Calculated properties

| compound | symmetry | case | theory | remark | result | observed |
|---|---|---|---|---|---|---|
| Sr3Ti3In2C2 | P-4m2 | on the lattice of Sr3Hf3In2C2 | DFT (LDA) | - | calculated energy gap 0.00 eV | - |
| NbP | I41md | +0.8% biaxial strain in the (001) plane | DFT-PBE | without LO-TO splitting | highest phonon wavenumber at q = 0 (without LO–TO splitting) 381 cm-1 | unstrained NbP (I41md): highest zone-centre phonon = 391 cm⁻¹ (single crystal, Raman at room temperature) |
| AgAsO2 | C2, monoclinic | +1.5% uniaxial strain along [001], other dimensions held | DFT-PBEsol | - | strain energy 0.582 meV atom⁻¹; axial stress under uniaxial loading (tensile positive) 1.046 GPa | - |
| GeTiO3 | Pm-3m, cubic | - | r2SCAN0 | - | calculated lowest direct bandgap 4.128 eV | - |
| HfWTi2O8 | Cmmm, orthorhombic | -1% uniaxial strain along [100] | DFT-PBEsol | - | net magnetization 0.11 μ_B/atom | - |
| In4Te2SeS | - | atomically thin sheet, -0.75% uniaxial strain along a shortest lattice vector | DFT (LDA) | - | calculated energy gap 0.82 eV | - |
| Sc4YN5 | I4/mmm, tetragonal | +1% uniaxial strain along [001], other dimensions held | DFT-PBE | - | electronic DOS in a window of about ±0.2 eV centered on the Fermi energy 0.023 states/eV per atom; strain energy 1.321 meV atom⁻¹; axial stress under uniaxial loading (tensile positive) 3.356 GPa | - |
| CdZnS2 | P3m1 | - | DFT-PBEsol | - | volume 21.9 Å3/atom | - |
| Au3CuSn4 | P2/m, monoclinic | -2.4% biaxial strain in the (010) plane | PBE+D3 | - | electronic DOS in a window of about ±0.2 eV centered on the Fermi energy 0.330 states/eV per atom | - |
| ordered EuGa0.5Al1.5 | R-3m, rhombohedral | - | DFT-PBEsol | - | volume 20.6 Å3/atom | - |
| hexagonal Gd2O3 | P-3m1, trigonal | -1.5% uniaxial strain along [1-100] | SevenNet-0 (machine-learned potential) | - | strain energy 0.915 meV atom⁻¹; axial stress under uniaxial loading (tensile positive) -1.382 GPa | - |
| In3GaAsP3 | Pmm2, orthorhombic | - | SCAN | doubtful: it includes the strain energy of another functional's geometry | ΔH_f -0.33 eV per atom | - |
| Hf3Zr2C2N3 | R3m, rhombohedral | +0.8% biaxial strain in the (0001) plane | PW91 | - | volume 12.5 Å3/atom | - |
| PtS2 | - | atomically thin sheet | DFT-PBE | - | mean 2D Young's modulus 79.87 N/m | - |
| Hf3Co4Ni2Si6 | Fmmm, orthorhombic | - | DFT-r2SCAN | - | electronic DOS in a window of about ±0.4 eV centered on the Fermi energy 0.519 states/eV per atom | - |
| BiTiO3 | R3m, rhombohedral | - | DFT-PBEsol | - | volume 12.3 Å3/atom | - |